Simulation summary

With DFT (PBE), we obtain for tetragonal Ga$_{2}$AlP$_{3}$ in I$\bar{4}$m2 a shear modulus (Hill average) of 49.70 GPa, a Young's modulus (Hill average) of 123.1 GPa, an elastic constant C11 of 153.8 GPa, an elastic constant C12 of 26.76 GPa and an elastic constant C13 of 55.15 GPa.

With DFT (PBEsol), we obtain for rhombohedral ordered Cs$_{0.5}$K$_{0.5}$Cl in R$\bar{3}$m (at 2 GPa) a shear modulus (Hill average) of 9.23 GPa, a Young's modulus (Hill average) of 24.75 GPa, an elastic constant C11 of 36.93 GPa, an elastic constant C12 of 15.28 GPa and an elastic constant C13 of 23.75 GPa.

In the lab, Ge3N4 (γ, spinel, Fd-3m) shows a shear modulus of 141 GPa (nanoindentation). With SevenNet-l3i5 (machine-learned potential), we obtain for Ge3N4 in I-43d a shear modulus (Hill average) of 98.94 GPa, a Young's modulus (Hill average) of 251.3 GPa, an elastic constant C11 of 258.2 GPa, an elastic constant C12 of 143.8 GPa and an elastic constant C44 of 142.8 GPa.

Experimentally, ZrO2 (baddeleyite, P21/c) has a shear modulus of 97 GPa. Experimentally, ZrO2 (phase not stated) has a Young's modulus of 207 GPa (ceramic, typical value). With MACE-MPA-0 (machine-learned potential), we obtain for rutile-type ZrO2 in P42/mnm a shear modulus (Hill average) of 86.14 GPa, a Young's modulus (Hill average) of 225.4 GPa, an elastic constant C11 of 237.6 GPa, an elastic constant C12 of 165.6 GPa, an elastic constant C13 of 144.7 GPa and an elastic constant C33 of 418.1 GPa.

When InN (P63mc) is measured, the C12 is 104 GPa (wurtzite, 300 K). When InN (P63mc) is measured, the C11 is 225 GPa (film, grazing-incidence inelastic x-ray scattering), the C13 is 108 GPa (film, grazing-incidence inelastic x-ray scattering) and the C33 is 265 GPa (film, grazing-incidence inelastic x-ray scattering). With PET-OMat-S (machine-learned potential), we obtain for wurtzite InN in P6$_{3}$mc a shear modulus (Hill average) of 55.64 GPa, a Young's modulus (Hill average) of 144.4 GPa, an elastic constant C11 of 198.5 GPa, an elastic constant C12 of 84.21 GPa, an elastic constant C13 of 76.80 GPa and an elastic constant C33 of 198.6 GPa.

In the lab, Cu2O (Pn-3m) shows a shear modulus of 10.35 GPa (Cu2O type, Hill average from single-crystal elastic constants, ultrasonic pulse), a Young's modulus of 30.12 GPa, a C11 of 116.5 GPa (pulse-echo), a C12 of 108.6 GPa (cuprite, 293 K) and a C44 of 12.14 GPa (293 K, ultrasonic pulse echo). With DFT (LDA), we obtain for cubic Cu$_{2}$O in Pn$\bar{3}$m a shear modulus (Hill average) of 3.83 GPa, a Young's modulus (Hill average) of 11.40 GPa, an elastic constant C11 of 150.6 GPa, an elastic constant C12 of 135.4 GPa and an elastic constant C44 of 2.33 GPa.

With PET-OMAD-S (machine-learned potential), we obtain for rhombohedral Li$_{4}$AgCl$_{5}$ in R$\bar{3}$m a shear modulus (Hill average) of 17.56 GPa, a Young's modulus (Hill average) of 45.32 GPa, an elastic constant C11 of 58.38 GPa, an elastic constant C12 of 21.51 GPa, an elastic constant C13 of 24.26 GPa and an elastic constant C33 of 68.78 GPa.

With PET-OMat-S (machine-learned potential), we obtain for monoclinic PtPd$_{2}$NiSi$_{4}$ in Pm a shear modulus (Hill average) of 58.62 GPa, a Young's modulus (Hill average) of 156.2 GPa, a Poisson's ratio (Hill average) of 0.332, a longitudinal speed of sound in a polycrystal of 5.292 km/s, a transverse speed of sound in a polycrystal of 2.653 km/s and an elastic Debye temperature of 363.9 K.

In experiments on SnO2 (P42/mnm), the shear modulus is 98 GPa (polycrystal, ultrasonic) and the Young's modulus is 263 GPa (298 K). Calculations on fluorite-type SnO$_{2}$ with DFT (PBEsol) yield a shear modulus (Hill average) of 63.06 GPa, a Young's modulus (Hill average) of 171.9 GPa, an elastic constant C11 of 507.5 GPa, an elastic constant C12 of 59.17 GPa and an elastic constant C44 of 16.67 GPa.

With PET-MAD-S 1.6 (machine-learned potential), we obtain for PbMgS2 in R-3m a shear modulus (Hill average) of 37.24 GPa, a Young's modulus (Hill average) of 93.49 GPa, an elastic constant C11 of 105.6 GPa, an elastic constant C12 of 38.98 GPa, an elastic constant C13 of 41.88 GPa and an elastic constant C33 of 117.6 GPa.

Calculations on monoclinic SbAl$_{5}$P$_{3}$As$_{3}$ in Cm with GFN1-xTB (tight binding) yield a shear modulus (Hill average) of 28.88 GPa, a Young's modulus (Hill average) of 76.73 GPa, a Poisson's ratio (Hill average) of 0.328, a longitudinal speed of sound in a polycrystal of 5.381 km/s, a transverse speed of sound in a polycrystal of 2.720 km/s and an elastic Debye temperature of 332.5 K.

With DFT (PBE), we obtain for orthorhombic ordered Si$_{0.5}$Ge$_{0.5}$ in Pmma a shear modulus (Hill average) of 55.42 GPa, a Young's modulus (Hill average) of 133.3 GPa, a Poisson's ratio (Hill average) of 0.203, a Vickers hardness (empirical estimate) of 8.369 GPa and a longitudinal speed of sound in a polycrystal of 6.244 km/s.